Simulation summary

PBEsol predicts that TiHfSi₂ (P4/mmm) has a volume of 17.4 Å³/atom.
r2SCAN gives B2 RuZr a volume of 17.3 Å³/atom. Measurements on it find a volume of 17.21 Å³/atom (diffraction).
LDA gives rock-salt TaC (Fm-3m) (+0.8% isotropic strain within the (001) plane) a volume of 11.0 Å³/atom. When unstrained TaC (Fm-3m) is measured, the volume is 11.04 Å³/atom (diffraction).
PBE gives Rh₃ScB (Pm-3m) a volume of 14.1 Å³/atom. Experiment gives it a volume of 13.56 Å³/atom (diffraction).
PBE gives TaNbMo (I4mm) a volume of 17.3 Å³/atom.
optB88-vdW gives TiPbO₃ (P4mm) a volume of 13.0 Å³/atom. Experimentally, it has a volume of 12.67 Å³/atom (158 K, diffraction).
LDA gives AlN (-1.5% isotropic strain within the (0001) plane) a volume of 10.1 Å³/atom. In the lab, unstrained AlN (P63mc) shows a volume of 10.43 Å³/atom (diffraction).
PBE predicts that rock-salt HfC (Fm-3m) (+3% uniaxial strain along [001]) has a volume of 12.8 Å³/atom.
LDA gives InAl3N4 (P3m1) a volume of 11.4 Å³/atom.
r2SCAN gives AlRhRuNb (P4mm) a volume of 14.5 Å³/atom.
LDA gives HfTiCP (P4/mmm) a volume of 13.7 Å³/atom.
PBEsol predicts that RhAgSc₂ (P4/mmm) has a volume of 17.7 Å³/atom.